DFT results

According to r2SCAN meta-GGA, MnP-type IrSi (space group Pnma) (remark: the lattice has imaginary phonons at 295 K in one or more functionals) has a unit-cell parameter a of 5.5417 Å, a unit cell dimension b of 3.2534 Å and a lattice parameter c of 6.2696 Å. In the lab, it shows a = 5.558, b = 3.211, c = 6.273 Å (diffraction, on the paper's own axes).
According to DFT-LDA, Mg and Hf co-doped wurtzite AlN (8.33% and 8.33% of cation sites, respectively) (σ = 0, single SQS configuration, Al40Mg4Hf4N48) (remark: not checked against measurements) has an a lattice parameter of 3.155 Å and a lattice constant c of 4.962 Å.
At the DFT-LDA level, polar o-Hf0.5Zr0.5O2 with 6.25% of the cations replaced by La and 1.56% of the O sites left vacant as compensation ((001) film, -2% epitaxial strain, one Hf15Zr15La2O63 SQS supercell) (remark: not checked against measurements) shows an a lattice parameter of 5.121 Å, a cell length b of 4.922 Å and a lattice constant c of 5.134 Å.
According to r2SCAN+rVV10, indium-doped AlN, hexagonal BN-like polymorph with planarity enforced, 25% cation-site doping (σ = 0, single SQS configuration, Al36In12N48) (remark: not checked against measurements) has an a lattice parameter of 3.390 Å and a lattice constant c of 4.412 Å.
According to DFT-LDA, anatase TiO2:Zr (1 Zr_Ti per 8 f.u.) (0% biaxially strained (001) film, P-42m structure, axes as in the parent anatase cell, taking a ≤ b) (remark: not checked against measurements) has a unit cell parameter a of 3.768 Å, a unit-cell dimension b of 3.768 Å, a lattice parameter c of 9.634 Å and a cell volume per formula unit of 34.20 Å^3.
At the r2SCAN meta-GGA level, zinc blende AlN with Mg on 33.3% of the cation sites and Ta on 16.7% of the cation sites (stress-free, one quasi-random Al24Mg16Ta8N48 cell) (remark: not checked against measurements) shows an a lattice parameter of 4.560 Å.
According to r2SCAN meta-GGA, full-Heusler Ni2NbSn (remark: the lattice has imaginary phonons at 295 K in one or more functionals) has a unit-cell parameter a of 6.149 Å. As measured, Ni2NbSn (Fm-3m) has a = 6.179 Å (diffraction).
According to HSE06 hybrid DFT, cation–anion codoped Pca2₁ ZrO2 (La on 6.25% of cation sites, H on 3.12% of anion sites) (σ = 0, single SQS configuration, Zr30La2O62H2) (remark: not checked against measurements) has an a lattice parameter of 5.295 Å, a cell length b of 5.087 Å and a lattice constant c of 5.121 Å.
At the r2SCAN+rVV10 level, rock salt Al0.75Sc0.25N with La on 8.33% of the cation sites (stress-free, one quasi-random Al32Sc12La4N48 cell) (remark: not checked against measurements) shows an a lattice parameter of 4.348 Å.
At the r2SCAN meta-GGA level, polar orthorhombic (Pca21) ZrO2 with Y on 12.5% of the cation sites and Mo on 6.25% of the cation sites (stress-free, one quasi-random Zr26Y4Mo2O64 cell) (remark: not checked against measurements) shows an a lattice parameter of 5.329 Å, a cell length b of 5.106 Å and a lattice constant c of 5.126 Å.
At the DFT-LDA level, layered hexagonal (held flat) GaN with Sc on 33.3% of the cation sites (clamped to the wurtzite phase's (0001) plane at +2% biaxial strain, one quasi-random Ga32Sc16N48 cell) (remark: not checked against measurements) shows an a lattice parameter of 3.335 Å and a lattice constant c of 4.631 Å.
According to DFT-LDA, perovskite-type CaTiO3 in which zirconium replaces 3 of the titanium atoms in 8 formula units (one SQS supercell relaxed to zero stress, P1 symmetry, pseudocubic a ≤ b ≤ c) (remark: not checked against measurements) has a unit cell parameter a of 3.831 Å, a unit-cell dimension b of 3.844 Å, a lattice parameter c of 3.851 Å, a cell volume per formula unit of 56.68 Å^3, a ⟨B–X–B⟩ angle (B = octahedral cation, X = bridging anion) of 149.1 degrees and a largest absolute difference between a cell angle and 90° of 1.7 degrees.
At the DFT-LDA level, rs-Ga0.75Sc0.25N with 16.7 cation% In (σ = 0, single SQS configuration, Ga28Sc12In8N48) (remark: not checked against measurements) shows an a lattice parameter of 4.332 Å.
At the GGA-PBEsol level, rutile-phase TiO2 containing 2 Ga in place of Ti and 1 vacant O site per 8 formula units (lowest-energy configuration found, (110) film under -2% biaxial strain, space group Cm, ideal rutile axes with a ≤ b) (remark: not checked against measurements; for one orientation of the dopants) shows a unit cell parameter a of 4.590 Å, a unit-cell dimension b of 4.590 Å, a lattice parameter c of 2.909 Å, a cell volume per formula unit of 30.57 Å^3 and a largest absolute difference between a cell angle and 90° of 4.0 degrees.
According to GGA-PBEsol, layered hexagonal (held flat) Al0.67Sc0.33N with P on 8.33% of the anion sites (σ = 0, single SQS configuration, Al32Sc16P4N44) (remark: not checked against measurements) has an a lattice parameter of 3.481 Å and a lattice constant c of 4.399 Å.
According to r2SCAN meta-GGA, ZrO2 in the polar orthorhombic Pca2_1 structure with La replacing 12.5% and Ge replacing 6.25% of the cations, charge-balanced by vacancies on 3.12% of the O sites (σ = 0, single SQS configuration, Zr26La4Ge2O62) (remark: not checked against measurements; the polar phase is strongly distorted; a more distorted form of the stress-free polar phase is lower) has an a lattice parameter of 5.349 Å, a cell length b of 5.154 Å and a lattice constant c of 5.174 Å.
According to HSE06 hybrid DFT, Ca,O-codoped wurtzite AlN with 4.17% of the cation sites occupied by Ca and 4.17% of the anion sites by O (σ = 0, single SQS configuration, Al46Ca2N46O2) (remark: not checked against measurements) has an a lattice parameter of 3.131 Å and a lattice constant c of 4.987 Å.
According to DFT-LDA, wurtzite-type ZnO with magnesium on 25% of the cation sites, filling adjoining basal planes sequentially (no applied stress or strain, modeled with a Zn36Mg12O48 cell) (remark: not checked against measurements) has an a lattice parameter of 3.205 Å and a lattice constant c of 5.112 Å.
At the GGA-PBEsol level, rutile-phase TiO2 containing 2 Al in place of Ti and 1 vacant O site per 16 formula units (lowest-energy configuration found, (001) film under -1% biaxial strain, space group Cm, ideal rutile axes with a ≤ b) (remark: not checked against measurements; the rutile cell can't hold a distortion that may lower it) shows a unit cell parameter a of 4.534 Å, a unit-cell dimension b of 4.534 Å, a lattice parameter c of 2.951 Å, a cell volume per formula unit of 30.33 Å^3 and a largest absolute difference between a cell angle and 90° of 1.1 degrees.
At the GGA-PBEsol level, TiO2 (rutile) ((001) thin film strained to match MoO2 in plane, space group I-4, a ≤ b in the ideal rutile setting) (remark: not checked against measurements) shows a unit cell parameter a of 4.846 Å, a unit-cell dimension b of 4.846 Å, a lattice parameter c of 2.876 Å and a cell volume per formula unit of 33.77 Å^3.
According to r2SCAN+rVV10, rs-GaN with 25 cation% Lu (σ = 0, single SQS configuration, Ga36Lu12N48) (remark: not checked against measurements) has an a lattice parameter of 4.373 Å.
According to r2SCAN+rVV10, layered hexagonal AlN alloyed with Ca and Ti (12.5% and 12.5% of the cation sublattice, respectively), flat layers imposed (σ = 0, single SQS configuration, Al36Ca6Ti6N48) (remark: not checked against measurements) has an a lattice parameter of 3.395 Å and a lattice constant c of 4.275 Å.
At the r2SCAN meta-GGA level, wurtzite-type ZnS with cadmium substituted on 25% of the cation sites (σ = 0, single SQS configuration, Zn36Cd12S48) (remark: not checked against measurements) shows an a lattice parameter of 3.894 Å and a lattice constant c of 6.373 Å.
According to r2SCAN meta-GGA, AuSb2 (space group Pa-3) has a unit-cell parameter a of 6.736 Å. As measured, it has a = 6.646 Å (aurostibite).